According to MACE-MPA-0 (machine-learned potential), AgCa₂In (Fm3̄m) has a volume per atom of 27.9 Å^3/atom.

Experiment gives NaS2Tm (R-3m) a volume of 21.88 Å³/atom (293 K, diffraction). At the DFT (r2SCAN) level, NaS₂Tm (R3̄m) shows a volume per atom of 22.1 Å^3/atom.

According to rev-vdW-DF2, TlAgAlF5 (Imm2) (remark: doubtful) has a volume per atom of 18.3 Å^3/atom.

According to DFT (r2SCAN), LaYO2 (R-3m) has a volume per atom of 20.9 Å^3/atom.

According to DFT (PBEsol), Ge₂Si₂Ti₅W (Cmmm) has a volume per atom of 15.0 Å^3/atom.

According to PET-OMat-S (machine-learned potential), Ba6Sr5Ca (C2/m) has a volume per atom of 58.2 Å^3/atom.

Measurements on F3GaH3N (Aem2) find a volume of 9.14 Å³/atom (diffraction). According to DFT (PBEsol), F₃GaH₃N (Aem2) has a volume per atom of 9.0 Å^3/atom.

According to DFT (r2SCAN), Mg₂Pd₅Pt₇Sc₂ (I4̄2m) has a volume per atom of 15.4 Å^3/atom.

At the hybrid DFT (HSE06) level, Cs2Y2S3Te (P3m1) shows a volume per atom of 31.3 Å^3/atom.

At the MS2 level, O₈Sr₃Ta₂ (R3̄m) shows a volume per atom of 15.8 Å^3/atom.

At the DFT (r2SCAN) level, C₃Ge₃Si₂ (Cm) shows a volume per atom of 13.6 Å^3/atom.

According to hybrid DFT (HSE06), LaMgNO (Pca2₁) has a volume per atom of 15.7 Å^3/atom.